Computed values

GGA-PBE run on Ni1 Pt1 (space group Pnma, no. 62) finished: volume = 13.5 Å³ per atom
r2SCAN+rVV10 run on Lu2YN2I3 (space group C2/m) finished: volume = 25.7 Å³ per atom
GGA-PBE run on Cu1 Mg1 Sn1 (space group F-43m, no. 216) finished: volume = 20.3 Å³ per atom [lab value: volume 20.09 Å³/atom (diffraction)]
r²SCAN run on HfTi2Nb5P (space group Cmcm), no spin finished: volume = 17.4 Å³ per atom
r2SCAN+U run on KNiF6 (space group R-3m) finished: volume = 13.8 Å³ per atom
r2SCAN+U run on LiCrF5 (space group P21/c) finished: volume = 10.8 Å³ per atom
r²SCAN run on normal spinel MgIn2S4, non-spin-polarized finished: volume = 22.5 Å³ per atom [lab value: MgIn2S4 (Fd-3m): volume 21.80 Å³/atom (diffraction)]
r2SCAN+rVV10 run on Li1 N2 Ta1 (space group R-3m, no. 166) finished: volume = 10.3 Å³ per atom
r2SCAN+rVV10 run on Br1 Cl1 Pt1 (space group P-1, no. 2) finished: volume = 24.0 Å³ per atom
r²SCAN run on In1 Nb1 Ru2 (space group Fm-3m, no. 225) finished: volume = 15.9 Å³ per atom
r2SCAN+U run on AlCrO3(AsO4) (space group P1) finished: volume = 12.1 Å³ per atom
GGA-PBE run on Au2 Be2 U1 (space group Fmmm, no. 69) finished: volume = 16.9 Å³ per atom
r²SCAN run on Ba2H4P2O6(HPO3) (space group P1) finished: volume = 14.1 Å³ per atom
r2SCAN+rVV10 run on La1 Sb1 Zr1 (space group P4/nmm, no. 129) finished: volume = 28.1 Å³ per atom
r2SCAN+U run on Fe1 Li3 O8 P2 (space group C2/m, no. 12) finished: volume = 9.6 Å³ per atom
r²SCAN run on Al3 Pd1 Sc2 (space group P63/mmc, no. 194) finished: volume = 17.4 Å³ per atom